V2ZrHfSi2 (I4mm, no. 107); r²SCAN; formation energy -0.8 eV per atom
Mg3Zr2 (R-3m); r²SCAN; lowest optical phonon at the zone centre (negative if imaginary) 64.70 cm⁻¹
gamma''-Ni3Nb, -1% uniaxial strain along [001]; r2SCAN+rVV10; volume 12 Å³ per atom [experiment: unstrained Ni3Nb (I4/mmm): volume = 12.14 Å³/atom (diffraction)]
CaZn2As2 (P-3m1), -3% biaxial strain in the (0001) plane, other dimensions held; PBE0; calculated band gap 2.0 eV
Ru3Pd3Ta2Si4 (I4/mmm, no. 139); HSE06; volume 14 Å³ per atom
GeSi11 (P3m1, no. 156); PBEsol; shear modulus (Hill average) 59.53 GPa; Young's modulus (Hill average) 146.8 GPa; elastic constant C11 181.3 GPa; elastic constant C12 53.62 GPa; elastic constant C13 37.11 GPa
Ir2LaB2N (I4/mmm, no. 139); SevenNet-0 (machine-learned potential) (remark: without LO-TO splitting); highest zone-center phonon frequency 726 cm⁻¹
smithsonite (zinc(II) carbonate) (R-3c, no. 167), at 1.5 GPa; PBEsol; calculated band gap 3.7 eV
InCd2CuSe4 (Cm, no. 8), +2% biaxial strain in the (010) plane, other dimensions held; HSE06; calculated band gap 0.6 eV [experiment: unstrained InCd2CuSe4 (alloy, F-43m): band gap = 1.05 eV]
Tl2O2ClI (Pmm2, no. 25), +3.6% biaxial strain in the (001) plane; r2SCAN+D3(BJ); lattice constant a 3.977 Å; lattice constant b 4.312 Å; lattice constant c 8.519 Å; density 6.855 g/cm³; mean distance to the nearest neighbour 2.443 Å; shortest distance from O to its first shell of neighbours 2.253 Å
Mn4ZnAl (Cmmm); vdW-DF3-opt2; density of states within about 0.2 eV of the Fermi level 0.846 states/eV per atom
BiHgNa2 (Cmcm, no. 63); HSE06 (remark: doubtful); density of states within about 0.2 eV of the Fermi level 0.258 states/eV per atom
Ru6ZrSi4 (P-6m2, no. 187); PBEsol; density of states within about 0.4 eV of the Fermi level 0.855 states/eV per atom; shear modulus (Hill average) 95.03 GPa; Young's modulus (Hill average) 252.8 GPa; elastic constant C11 362.2 GPa; elastic constant C12 184.7 GPa; elastic constant C13 202.0 GPa
Mn3Ti2Gd (P4/mmm, no. 123); r²SCAN (remark: not the ground state; doubtful); formation energy 0.0 eV per atom
Hg2ZnCdSTe3 (Amm2, no. 38); PET-OMat-S (machine-learned potential); volume 32 Å³ per atom
hexagonal trilithium phosphide (P63/mmc, no. 194), at 6 GPa; LDA; calculated band gap 0.3 eV
KPtO6I (P312); LDA; formation energy -1.1 eV per atom
Fe3PbSn2 (P6/mmm); HSE06 (remark: not the ground state); density of states within about 0.2 eV of the Fermi level 0.302 states/eV per atom; spin polarisation near the Fermi level 3.07 %; largest spin moment on one atom 3.032 μB
RuV2 (P4/mmm, no. 123); GAM; density of states within about 0.2 eV of the Fermi level 0.940 states/eV per atom; shear modulus (Hill average) 110.0 GPa; Young's modulus (Hill average) 282.9 GPa; elastic constant C11 366.1 GPa; elastic constant C12 154.8 GPa; elastic constant C13 140.6 GPa
In3Te2 (C2/m, no. 12); LDA; calculated band gap 0.0 eV
Co2V2SiGe (P-4m2, no. 115); PET-OMat-S (machine-learned potential); volume 14 Å³ per atom
InMn2CuS4 (I-42m, no. 121), on the lattice of CuMn2InSe4; PBEsol+U; calculated band gap 1.1 eV
Ga2Pt2ScCa (P-3m1, no. 164), on the lattice of SrScPt2Ga2; PBEsol; density of states within about 0.2 eV of the Fermi level 0.610 states/eV per atom; Drude plasma energy (mean over directions) 5.051 eV; Drude plasma energy (in the basal plane) 5.674 eV; Drude plasma energy (along c) 3.487 eV; resistivity times mean free path, ρλ (mean over directions) 11.87 10⁻¹⁶ Ω m²; resistivity times mean free path, ρλ (in the basal plane) 9.761 10⁻¹⁶ Ω m²
Ga5CoY (P4/mmm, no. 123); PBEsol; density of states within about 0.2 eV of the Fermi level 0.278 states/eV per atom
B3AlP3As (Amm2, no. 38); HSE06; calculated smallest direct gap 0.793 eV
silicon monophosphide (R-3m, no. 166); HSE06+D3(BJ); calculated band gap 1.1 eV [experiment: SiP (Cmc21): band gap = 1.71 eV]
V4GeSiN2 (P-6m2, no. 187); PET-OMAD-S (machine-learned potential); volume 11 Å³ per atom
BiInTi6 (P-6m2, no. 187); LDA; density of states within about 0.4 eV of the Fermi level 1.357 states/eV per atom
RhHf3 (Fm-3m, no. 225), on the lattice of Nb3Rh; HISS (remark: without LO-TO splitting); highest zone-center phonon frequency 188 cm⁻¹
MgTi2Hf (P4/mmm, no. 123); PBEsol; lowest optical phonon at the zone centre (negative if imaginary) 149.3 cm⁻¹
Al3CuRh2 (P-3m1, no. 164); PBEsol; formation energy -0.8 eV per atom
Be2CdHgS4 (I-4); PBEsol; mean electron effective mass 0.24 electron masses